DFT results

When HfZr3S3Se5 (Cm) (+1.5% shear strain between [010] and [100]) is calculated with r2SCAN+D3(BJ), the E_strain is 0.196 meV per atom and the shear component of the stress tensor is 0.176 GPa.
When monoclinic In3AlP3Sb (#6) is calculated with PET-OMAD-S (machine-learned potential), the formation enthalpy is -0.2 eV/atom.
When hexagonal tungsten disulfide (#187) (+0.75% biaxial strain in the (0001) plane) is calculated with CHGNet 0.3.0+D3(BJ) (machine-learned potential), the mean atomic volume is 18 Å^3/atom. When unstrained WS2 (R3m) is measured, the volume is 17.74 Å³/atom (diffraction).
We ran r2SCAN on tetragonal SnTiO3 (#87) and found that its formation enthalpy is -2.5 eV/atom.
When AlB2Sb3 (P63mc) is calculated with MS-B86bl, the mean atomic volume is 22 Å^3/atom.
We ran r2SCAN on rhombohedral Ga4AlBN6 (#146) and found that its m_e* is 0.26 m₀.
We ran rev-vdW-DF2 on SbGa3Se6 (P21/m) (on the lattice of SbAs3Se6) and found that its reciprocal of the direction-averaged inverse hole effective mass is 0.730 m₀.
When Ir3Fe3Cu2 (Cmmm) is calculated with OFR2, the calculated E_gap is 0.0 eV.
We ran PET-MAD-S 1.6 (machine-learned potential) on Ge4SeTe3 (Cm) and found that its bulk modulus K is 31 GPa.
We ran LDA on tetragonal Cs2CuCl3Br (#107) and found that its mean atomic volume is 28 Å^3/atom.
We ran r2SCAN on rhombohedral Ca2Au3Ga (#166) and found that its mean atomic volume is 21 Å^3/atom.
When eta-AuSn4 (#68) (+1.2% uniaxial strain along [100]) is calculated with LDA, the density of electronic states g(E) within roughly 0.2 eV on either side of the Fermi level is 0.448 states/eV per atom.
We ran r2SCAN on rhombohedral Rh4NiSi2 (#166) and found that its formation enthalpy is -0.6 eV/atom.
When rhombohedral Ru4CuAl3 (#166) is calculated with SevenNet-l3i5 (machine-learned potential) (remark: without LO-TO splitting), the highest-frequency Γ mode without LO–TO splitting is 296 cm-1.
When Fe2Ir4Pt3 (C2/m) is calculated with PBEsol (remark: not the ground state), the mass density is 19.54 g/cm³, the mean nearest-neighbour (NN) spacing is 2.642 Å, the length of lattice vector a is 8.448 Å, the cell length b is 3.841 Å, the cell length c is 8.068 Å and the angle between the a and c axes of the conventional cell is 107.9 °.
We ran LAK on Ba4AsTe2I (I4/mmm) and found that its formation enthalpy is -1.8 eV/atom.
We ran HSE06+D3 on monoclinic Ga4TeS3 (#6) (+3.38% shear strain between [100] and [010]) and found that its calculated direct band gap is 2.002 eV, its reciprocal of the direction-averaged inverse hole effective mass is 0.476 m₀, its E_strain is 3.153 meV per atom and its shear component of the stress tensor is 1.218 GPa.
We ran PBEsol on MgCu2-type ScAl2 (on the lattice of UAl2) (remark: without LO-TO splitting) and found that its highest-frequency Γ mode without LO–TO splitting is 449 cm-1.
When orthorhombic Ba2IrPtIn4 (#38) (+2% uniaxial strain along [010], other dimensions held) is calculated with r2SCAN (remark: doubtful), the density of electronic states g(E) within roughly 0.2 eV on either side of the Fermi level is 0.382 states/eV per atom.
When triclinic Al2PAs (#1) is calculated with mBJ, the reciprocal of the direction-averaged inverse hole effective mass is 0.362 m₀.
When trigonal RbLiPtF6 (#149) is calculated with SevenNet-0 (machine-learned potential), the formation enthalpy is -2.1 eV/atom.
When Ni3In2Bi (P63/mmc) is calculated with LDA (remark: doubtful: it includes the strain energy of another functional's geometry), the formation enthalpy is -0.1 eV/atom.
When trigonal SrHfP2O8 (#164) is calculated with MACE-MPA-0+D3(BJ) (machine-learned potential), the formation enthalpy is -3.1 eV/atom.
When HfTiNb2Si8 (P2) is calculated with PBEsol, the formation enthalpy is -0.6 eV/atom.
When hexagonal UCuSn (#194) (+1% biaxial strain in the (0001) plane) is calculated with PBEsol+SOC, the density of electronic states g(E) within roughly 0.2 eV on either side of the Fermi level is 1.554 states/eV per atom, the maximum local spin moment is 2.157 μB and the magnitude of the largest atomic orbital magnetic moment is 1.068 μB.
When cubic Mg6BiSbN (#216) (+1% biaxial strain in the (001) plane) is calculated with LAK, the calculated E_gap is 0.0 eV.
We ran rev-vdW-DF2 on Pb2CdI6 (P-31m) and found that its formation enthalpy is -0.9 eV/atom.
We ran PBEsol on orthorhombic V3SiO (#63) and found that its frequency of the lowest Γ-point optical mode (negative values denote imaginary frequencies) is 156.2 cm-1.
When tetragonal Pt5Au (#123) is calculated with r2SCAN, the mass density is 20.74 g/cm³, the mean nearest-neighbour (NN) spacing is 2.780 Å, the length of lattice vector a is 2.801 Å, the cell length c is 11.96 Å and the ⟨d⟩ from the Au site to its 12 NNs is 2.852 Å.
When cubic Mg4La4CdAg3In4 (#215) is calculated with HSE06, the Poisson's ratio (Voigt–Reuss–Hill average) is 0.363, the longitudinal wave velocity of the polycrystalline aggregate is 3.451 km s⁻¹, the S-wave velocity of the polycrystalline material is 1.601 km s⁻¹ and the Debye characteristic temperature from elastic data is 182.7 K.
We ran vdW-DF-cx on Ta3NbO10 (Cm) (+1.6% biaxial strain in the (001) plane, other dimensions held) (remark: doubtful) and found that its m_e* is 0.42 m₀.
We ran SCAN+rVV10 on orthorhombic PtCo3Pd (#44) (on the lattice of FeCo3Pd) and found that its density of electronic states g(E) within roughly 0.2 eV on either side of the Fermi level is 0.777 states/eV per atom, its spin polarization near E_F is -64.82 % and its maximum local spin moment is 2.022 μB.